| Formula | Symmetry | System | Functional | Remark | Result | measured |
|---|---|---|---|---|---|---|
| C54 titanium disilicide (001) | Fddd | d_slab = 8.4 Å | LDA | - | average nearest-neighbour interatomic distance 2.486 Å; slab thickness between the outermost nuclei 6.351 Å; shortest nearest-neighbor distance 2.463 Å | - |
| LuNiBi | I-4m2 | Te substitutional on Bi (Te_Bi), -1% biaxial strain in the (001) plane, 1/8 doping | PBE | doubtful: it includes the strain energy of another functional's geometry | substitutional energy -0.30 eV | - |
| BiSb3Se2Te4 | - | neutral Se vacancy (V_Se) (next to 1 Bi and 5 Sb) in a sheet, supercell size: 20 atoms | revPBE | - | electron affinity (EA) 4.07 eV | - |
| NbMo (010) | Cmmm | d_slab = 4.6 Å | PET-OMat-S (machine-learned potential) | - | surface energy σ 2.37 J m-2 | - |
| pyrite-type magnesium fluoride (001) | - | d_slab = 9.9 Å | PBE | doubtful: it includes the strain energy of another functional's geometry | surface energy σ 0.74 J m-2 | - |
| MnCuIn4 | I422 | - | PBE | not the ground state | atomic volume 20.6 Å³ per atom | - |
| ordered Ga0.25Al0.75N | P-43m | C substitutional on N (C_N), 1 of 16 replaced | MACE-MPA-0 (machine-learned potential) | - | substitutional energy 3.40 eV | - |
| ordered InAs0.4Sb0.6 (100) | I-4m2 | d_slab = 9.2 Å | PBE | - | surface energy σ 0.37 J m-2 | - |
| SnPtTe4 | - | thin film exposing the (110) face, ~11 Å thick ({100} of the parent cubic lattice), outermost Pt replaced by Zr | PBEsol | - | calculated minimum direct band gap 0.256 eV | - |
| ordered In0.75Ga0.25Se0.75S0.25 | Pm | two-dimensional crystal, 2 ML | PBE+D3(BJ) | - | average nearest-neighbour interatomic distance 2.540 Å; geometric thickness (center to center of the outermost atoms) 13.48 Å; mean interlayer distance 8.198 Å | - |
| WTiS2Te2 | P-6m2 | - | PBE+D3(BJ) | - | lattice parameter a 3.255 Å; lattice parameter c 13.39 Å | - |
| PbSnI6 | R3 | - | r²SCAN+rVV10 | - | calculated electronic band gap 0.93 eV | - |
| ordered Sn0.25Si0.75O2 | P2/m | Sb substitutional on Si (Sb_Si) (site 2 of 2), 1 of 12 replaced | LDA | - | calculated width of the largest electronic gap close to EF 2.043 eV; calculated energy gap between occupied and unoccupied states 0.000 eV | - |
| PdNiSi2 (010) | Pmn21 | d_slab = 10.7 Å | PET-OMAD-S (machine-learned potential) | - | surface energy σ 1.78 J m-2 | - |
| CoNiSi2 | P21 | (100) surface, 13.2 Å film | PBEsol | - | average DOS within approximately ±0.2 eV of the Fermi level 0.339 states/eV per atom | - |
| galena (lead(II) sulfide) | Fm-3m | neutral Pb vacancy (V_Pb), supercell size: 32 atoms | PBEsol | - | average outward relaxation of the first-neighbor shell around the defect 0.055 Å; max. displacement of host atoms 0.075 Å | - |
| InGaZnO4 | R3m | neutral Zn vacancy, 28-atom cell, from the pure elements | PBE+D3 | doubtful: it includes the strain energy of another functional's geometry | ΔEf 6.43 eV | - |
| BeZn3S4 | P-43m | - | TPSS | - | electron effective mass 0.23 mₑ | - |
| Si2CGe | P3m1 | - | LDA | - | average DOS within approximately ±0.2 eV of the Fermi level 0.251 states/eV per atom; average Fermi velocity 5.362 10⁵ m/s | - |
| Y2BiO2 (100) | I4/mmm | d_slab = 3.9 Å | LDA | doubtful | average DOS within approximately ±0.2 eV of the Fermi level 0.416 states/eV per atom | - |
| RuPt | P-6m2 | neutral Pt vacancy (V_Pt), 36-atom simulation cell, Pt-rich chemical potentials | PET-MAD-S 1.6 (machine-learned potential) | - | ΔEf 0.96 eV | - |
| GaVC2 | R3m | - | MACE-MPA-0 (machine-learned potential) | - | atomic volume 12.0 Å³ per atom | - |
| ordered Ga0.8Al0.2As0.8Sb0.2 (010) | Cm | d_slab = 4.1 Å | r2SCAN | doubtful: it includes the strain energy of another functional's geometry | surface energy σ 0.55 J m-2 | - |
| rhombohedral LaOF | R-3m | (0001) surface, 20.1 Å film | r²SCAN+rVV10 | - | E_vac − E_VBM 5.83 eV | - |
| CoNiAl2 | P4/mmm | (110) surface, 8.0 Å film | LDA | - | calculated electronic band gap 0.00 eV | - |
| ordered LiGa0.5Al0.5Te2 | I-4 | neutral Al vacancy (V_Al), 32-atom cell, chemical potentials of the pure elements | PBE+D3(BJ) | doubtful: it includes the strain energy of another functional's geometry | ΔEf 3.18 eV | - |
| CsBSe3 | P21/c | - | PBE | - | lattice parameter a 7.781 Å; b-axis lattice constant 13.07 Å; lattice parameter c 6.287 Å; density ρ 4.088 g cm⁻³; average nearest-neighbour interatomic distance 2.395 Å; β (conventional cell) 104.7 degrees | a = 7.57, b = 12.791, c = 6.171 Å (X-ray diffraction, on the paper's own axes) |
| YSc2In2N5 | Imm2 | C substitutional on N (C_N) (site 1 of 5), 1 of 15 replaced | MACE-MPA-0 (machine-learned potential) | - | substitutional energy 2.65 eV | - |
| ordered W0.5Mo0.5Te2 | P21/m | Bi substitutional on W (Bi_W), 1 of 4 replaced | rVV10 | - | lattice parameter a 6.468 Å; b-axis lattice constant 3.644 Å; lattice parameter c 14.28 Å; mean distance between the dopant and its 8 nearest neighbours 3.108 Å; ΔV_atom/V_atom 3.582 % | - |
| TiPtSi2 (010) | Pmc21 | d_slab = 4.7 Å | PBE | - | work function Φ 4.74 eV | - |
| ordered Ga0.5Al0.5Te | P3m1 | two-dimensional crystal, 2 ML | HSE06@PBE | - | E_vac − E_VBM 5.52 eV | - |
| PbSi2C3 | Imm2 | Ga substituting for Si, 1 in 10 | SevenNet-0 (machine-learned potential) | - | substitutional energy 1.85 eV | - |